Calculated properties

According to PBEsol, a neutral Li vacancy (site 1 of 2) in Li3Co2VO6 (space group C2/m) (24-atom cell) has a net spin moment of the cell of 3 μB and a largest spin moment on one atom of 1.307 μB. At the LDA level, the (110) surface of NbP (space group I41md) (8.2 Å film) shows a work function of 4.22 eV. At the SCAN level, a neutral W vacancy (next to 6 S) in W2S3Se (space group P3m1) (24-atom cell, from the pure elements) (remark: doubtful: it includes the strain energy of another functional's geometry) shows a formation energy of 6.28 eV. According to r2SCAN, Hg<sub>3</sub>ZnCd<sub>6</sub>Se<sub>2</sub>Te<sub>8</sub> (space group C2, #5) has a mean distance from Hg to its 4 nearest neighbours of 2.840 Å and a mean distance from Zn to its 4 nearest neighbours of 2.661 Å. According to LDA, TiSi (space group Cmmm, #65) has a density of states within about 0.2 eV of the Fermi level of 0.539 states/eV per atom. According to Stillinger-Weber (force field), Cd3ZnSe2Te2 (space group Cm) has a bulk modulus of 51 GPa. At the HSE06+D3(BJ) level, the (110) surface of rock-salt LiCl (space group Fm-3m) (14.3 Å film) shows an electron affinity of 1.28 eV. At the PBE level, NbTa<sub>3</sub>Li<sub>4</sub>O<sub>12</sub> (space group R3, #146) shows a calculated band gap of 3.56 eV. Experiment gives LiNb0.25Ta0.75O3 (alloy, R3c) a band gap of 4.18 eV (diffuse reflectance). At the PW91 level, the (111) surface of Pd (space group Fm-3m) (6.7 Å film) shows a work function of 5.36 eV. Experiment gives it a work function of 5.55 eV ((111) face). At the r2SCAN level, Cr<sub>2</sub>Ti<sub>3</sub>Hf<sub>3</sub>N<sub>8</sub> (space group Immm, #71) shows a net magnetic moment of 0.35 μB/atom. According to PBEsol, a (100) film of YMnAl (about 10 Å thick (on the ordered crystal's own axes), with Pb for the outermost Al) has a calculated band gap of 0.00 eV. At the PBEsol+D3(BJ) level, a slab model of the (010) surface of CaF<sub>2</sub> (roughly 7 angstroms thick) shows a calculated band gap of 6.65 eV. According to PBE, CuAu-I Ga<sub>0.5</sub>Al<sub>0.5</sub>As has a volume of 23.6 Å³/atom. At the PET-OMAD-S (machine-learned potential) level, Sn<sub>2</sub>MgBr<sub>6</sub> (space group P-31m, #162) shows a bulk modulus of 32 GPa. According to r²SCAN+rVV10, Nb<sub>3</sub>TaAs<sub>2</sub>P<sub>2</sub> (space group Pmm2, #25) has a density of states within about 0.4 eV of the Fermi level of 0.209 states/eV per atom. According to r2SCAN, a neutral C vacancy (site 2 of 5) in C5Si (space group P3m1) (under +0.75% of biaxial strain in the (0001) plane ({111} on the underlying cubic axes), 54-atom cell) has a calculated widest gap near the Fermi level of 0.491 eV and a calculated gap between filled and empty levels of 0.491 eV.